DFT results

SrMn2Bi2 (space group I4/mmm), external pressure of 0.5 GPa by PBEsol+SOC → average DOS within approximately ±0.2 eV of the Fermi level 0.172 states/eV per atom, maximum local spin moment 3.822 μB, largest orbital moment magnitude on any atom 0.095 μB
BaTaN2 (space group R-3m) by optB88-vdW → average DOS within approximately ±0.2 eV of the Fermi level 0.403 states/eV per atom, ⟨vF⟩ 5.008 10⁵ m/s, GH 109.0 GPa, modulus of elasticity (Hill average) 267.4 GPa, stiffness matrix element C11 322.5 GPa, stiffness matrix element C12 91.42 GPa
Co4ZrTaSi4 (space group Cmmm), (001) biaxial strain, ε∥ = +1.6%, ε⊥ = 0 by r²SCAN → average DOS within approximately ±0.2 eV of the Fermi level 0.425 states/eV per atom, strain energy per atom 10.49 meV/atom, mean in-plane stress (negative in compression) 7.860 GPa
silicon carbide (space group C2/m) by TPSS → average volume per atom 10.9 A^3/atom [measured: SiC (R3m): volume = 10.36 Å³/atom (diffraction)]
AgTlTe (space group Pnma), (001) biaxial strain, ε∥ = +1.6%, ε⊥ = 0 by PBEsol → strain energy per atom 3.913 meV/atom, mean in-plane stress (negative in compression) 1.399 GPa
MgAlIn2 (space group I-4m2), ε_biax = +3% in the (001) plane by MACE-MPA-0 (machine-learned potential) → min. optical phonon freq. at Γ (imag. as negative) 81.02 cm^-1
MnFe2S4 (space group C2/m) by HSE12 (remark: doubtful: the cells may be in different spin or electronic states, so their differences needn't come from the stated change) → maximum local spin moment 2.280 μB
scheelite-type barium molybdate by HSE06+BSE → lowest direct exciton binding energy 2.029 eV, energy of the first bright exciton 3.871 eV, n at 589 nm including e–h interaction 1.950
HfNiCuIn (space group F-43m) by PBEsol → average DOS within approximately ±0.2 eV of the Fermi level 0.421 states/eV per atom, ⟨vF⟩ 4.391 10⁵ m/s, GH 58.53 GPa, modulus of elasticity (Hill average) 155.6 GPa, stiffness matrix element C11 194.9 GPa, stiffness matrix element C12 129.8 GPa
HfZrCuZn (space group P4mm) by r²SCAN → ρλ figure of merit for basal-plane transport 11.65 10⁻¹⁶ Ω m², c-axis resistivity scaling figure of merit (ρ0λ) 14.03 10⁻¹⁶ Ω m²
CaBe5P4 (space group P-3m1) by HSE06 → average volume per atom 14.0 A^3/atom
ZnSe2C2O6F6 (space group R-3) by MVS → orientationally averaged effective hole mass (harmonic average) 2.643 m_0
RbCaSb (space group P4/nmm) by HSE06 → average volume per atom 41.4 A^3/atom
In7P2As3Sb2 (space group R3m), -0.75% uniaxial strain along [1-100] by r²SCAN → average lateral strain 0.235 %
PtAuAl4 (space group P4/mmm) by PBEsol (remark: doubtful: the k-mesh, or the interpolation on it, may be too coarse) → highest Γ-point phonon frequency of the simulation cell 335.3 cm^-1
Na2TlNbO4 (space group I-42m), (001) biaxial strain, ε∥ = -3%, ε⊥ = 0 by r²SCAN → mean nearest-neighbor separation 2.059 Å, d_min(Na–first shell) 2.246 Å, first-shell Na bond distance (max.) 2.246 Å
YCoAl2 (space group Cmcm) by HISS → average DOS within approximately ±0.2 eV of the Fermi level 0.477 states/eV per atom
3R-niobium disulfide, ε_biax = +0.5% in the (0001) plane by LDA+SOC → average DOS within approximately ±0.2 eV of the Fermi level 0.959 states/eV per atom, ⟨vF⟩ 2.242 10⁵ m/s
InGa2NAs2 (space group Cm) by r²SCAN → average DOS within approximately ±0.2 eV of the Fermi level 0.042 states/eV per atom, GH 46.60 GPa, modulus of elasticity (Hill average) 118.2 GPa, ν (Hill average) 0.268, empirically predicted hardness HV 7.036 GPa, aggregate compressional wave velocity VP 5.028 km/s
Hf2Nb2Al3 (space group P6/mmm) by PET-OMat-S (machine-learned potential) → average volume per atom 18.0 A^3/atom
hafnium tetrachloride (space group I-42m), at the lattice parameters of TiCl4 by PET-OMAD-S+D3(BJ) (machine-learned potential) (remark: without LO-TO splitting) → ω_max(Γ) 385 cm^-1
LuGaF6 (space group R-3) by r²SCAN+D3(BJ)-ATM → average volume per atom 13.9 A^3/atom
Nb3Pb (space group Cmcm) by HSE06 → calculated electronic band gap 0.00 eV [measured: Nb3Pb (A15, Pm-3n): band gap = 0 eV (a metal, no gap)]
Sc2RuCu2 (space group I4/mmm) by PBEsol → stiffness matrix element C33 196.7 GPa, stiffness matrix element C44 59.82 GPa, ν (Hill average) 0.295, aggregate compressional wave velocity VP 5.502 km/s, polycrystalline transverse sound velocity 2.964 km/s, elastic-constant Debye temperature TD 398.1 K